{"compound": "rhombohedral B1 Cd1 Cl2 Cs1 O3 Zn1", "space_group": "#146", "system": "at 0.5 GPa", "method": "r2SCAN", "computed min. direct gap [eV]": 4.217}
{"compound": "orthorhombic Ge4 Mg1 Sr4 Zn3", "space_group": "#44", "method": "AM05", "formation energy per atom [eV per atom]": -0.5}
{"compound": "hexagonal Hf1 P1 Ti1", "space_group": "#189", "method": "HSE06", "computed bandgap energy [eV]": 0.0}
{"compound": "rhombohedral As7 Ga4 Sb3", "space_group": "#146", "method": "PBEsol0", "remark": "doubtful", "computed min. direct gap [eV]": 1.077}
{"compound": "trigonal Hf3 Mo1 S5 Te3", "space_group": "#156", "method": "optB88-vdW", "DOS near E_F (about ±0.4 eV) [states/eV per atom]": 0.445}
{"compound": "InAg2Sn4", "space_group": "C2/m", "method": "r2SCAN", "formation energy per atom [eV per atom]": 0.1}
{"compound": "trigonal Na1 O9 Rb2 Ta3", "space_group": "#164", "system": "on the lattice of K2NaTa3O9", "method": "MACE-MPA-0 (machine-learned potential)", "Hill-averaged shear modulus G_H [GPa]": 118.3, "polycrystalline Young's modulus (Hill) [GPa]": 295.8, "C11 [GPa]": 350.4, "C12 [GPa]": 111.6, "C13 [GPa]": 131.4, "C33 [GPa]": 325.8}
{"compound": "tetragonal HoSe (holmium monoselenide)", "space_group": "#139", "system": "+3% uniaxial strain along [100], other dimensions held", "method": "PBEsol", "largest atomic spin magnetic moment [μB]": 3.364, "uniaxial stress (+ tensile, − compressive) [GPa]": 3.046}
{"compound": "C14H20CuF12N2O2", "space_group": "P2/c", "system": "at 1.5 GPa", "method": "rVV10", "largest atomic spin magnetic moment [μB]": 0.554}
{"compound": "wurtzite-stannite Ag2HgSnSe4", "system": "+2% uniaxial strain along [010]", "method": "vdW-DF2", "computed bandgap energy [eV]": 0.0}
{"compound": "trigonal Ag2 Ni1", "space_group": "#164", "method": "r2SCAN", "remark": "doubtful: two programs disagree under PBEsol", "reflectance at 589 nm [%]": 61.62, "Im(ñ) at 589 nm": 3.698}
{"compound": "SrPt3B", "space_group": "P4mm", "method": "PBEsol", "C33 [GPa]": 230.9, "C44 [GPa]": 37.84, "ν (Hill average)": 0.362, "polycrystalline longitudinal sound velocity [km s⁻¹]": 4.075, "S-wave velocity of the polycrystalline material [km s⁻¹]": 1.896, "θ_D^el [K]": 251.5}
{"compound": "monoclinic tungsten(VI) oxide", "space_group": "#14", "method": "PBEsol", "minimum first-shell distance around W [Å]": 1.786, "maximum distance from W to its first-shell neighbors [Å]": 2.078}
{"compound": "orthorhombic Ca3 F2 Sn1", "space_group": "#63", "system": "at 0.5 GPa", "method": "HSE06", "maximum distance from Sn to its first-shell neighbors [Å]": 3.488, "ΔV/V [%]": -1.117}
{"compound": "Sn3Ge7C2", "space_group": "Cm", "method": "PBEsol", "DOS near E_F (about ±0.4 eV) [states/eV per atom]": 0.322}
{"compound": "triclinic Br5 Cs2 Li2 Na1", "space_group": "#2", "method": "PET-OMat-S (machine-learned potential)", "K_0 [GPa]": 8}
{"compound": "C8H20AuF6N4P", "space_group": "C2/m", "system": "at 1 GPa", "method": "r2SCAN+D3(BJ)", "volume per atom [Å3/atom]": 9, "measured": "C8H20AuF6N4P (C2/m) at ambient pressure: volume 9.40 Å³/atom (90 K, diffraction)"}
{"compound": "rock-salt yttrium monoselenide", "space_group": "#225", "method": "WC", "volume per atom [Å3/atom]": 23, "measured": "volume 23.76 Å³/atom (diffraction)"}
{"compound": "orthorhombic Al5 As5 Ga1 Sb1", "space_group": "#25", "system": "+4.5% shear strain between [100] and [010]", "method": "LDA", "computed min. direct gap [eV]": 0.875}
{"compound": "cubic CO2 (carbon dioxide)", "space_group": "#205", "method": "B1WC", "remark": "doubtful: it includes the strain energy of another functional's geometry", "total-energy difference E − E_P42/mnm [meV/atom]": -7.44}
{"compound": "tetragonal Ag3 Si1 Te4", "space_group": "#121", "method": "PBEsol", "DOS near E_F (about ±0.2 eV) [states/eV per atom]": 0.597}
{"compound": "monoclinic Al2 Hf1 Ti2 Zn2", "space_group": "#12", "method": "SevenNet-0 (machine-learned potential)", "volume per atom [Å3/atom]": 16}
{"compound": "tetragonal Cd1 Ga1 Ge1 In1 N4", "space_group": "#82", "system": "-3% uniaxial strain along [100], other dimensions held", "method": "SOGGA11-X", "computed min. direct gap [eV]": 3.773}
{"compound": "tetragonal Ba2 Ru1 S6 Sr1", "space_group": "#87", "method": "MACE-MPA-0 (machine-learned potential)", "Hill-averaged shear modulus G_H [GPa]": 9.89, "polycrystalline Young's modulus (Hill) [GPa]": 28.11, "C11 [GPa]": 74.17, "C12 [GPa]": 73.27, "C13 [GPa]": 31.75, "C33 [GPa]": 109.3}
{"compound": "rhombohedral Ge1 O8 Rb2 Se2", "space_group": "#166", "method": "OFR2", "electron effective mass [mₑ]": 0.53}
{"compound": "scheelite-type barium molybdate", "space_group": "#88", "system": "+3% uniaxial strain along [100]", "method": "HSE06", "computed min. direct gap [eV]": 5.653, "reciprocal of the direction-averaged inverse hole effective mass [mₑ]": 3.190, "ΔE vs. the undeformed cell [meV/atom]": 2.473, "uniaxial stress (+ tensile, − compressive) [GPa]": 1.664, "measured": "BaMoO4 (I41/a): optical gap 4.43 eV (at an unstated temperature, by optical absorption, on a single crystal)"}
{"compound": "cubic Cd1 S4 Sn3", "space_group": "#215", "method": "TASK", "computed bandgap energy [eV]": 1.1}
{"compound": "trigonal Ba1 O6 Ru1 Ti1", "space_group": "#162", "system": "at 3 GPa", "method": "r2SCAN", "volume per atom [Å3/atom]": 14}
{"compound": "tetragonal Cs3 Rb1 S2", "space_group": "#115", "method": "PBEsol", "reciprocal of the direction-averaged inverse hole effective mass [mₑ]": 1.920, "Hill-averaged shear modulus G_H [GPa]": 6.55, "polycrystalline Young's modulus (Hill) [GPa]": 17.30, "C11 [GPa]": 24.42, "C12 [GPa]": 13.97}
{"compound": "hexagonal PbS2 (lead(IV) sulfide)", "space_group": "#186", "method": "LDA", "remark": "doubtful: it relaxed to a cell whose proportions differ from the given one's by over 8%", "volume per atom [Å3/atom]": 22}
{"compound": "cubic Bi12 Hf1 O20", "space_group": "#197", "system": "+2.4% biaxial strain in the (001) plane", "method": "r2SCAN", "reciprocal of the direction-averaged inverse hole effective mass [mₑ]": 1.194, "ΔE vs. the undeformed cell [meV/atom]": 6.978, "average in-plane stress (tensile positive) [GPa]": 2.986}
{"compound": "rhombohedral Cu2 Mn1 O6 Te1", "space_group": "#146", "method": "MACE-MPA-0 (machine-learned potential)", "volume per atom [Å3/atom]": 11}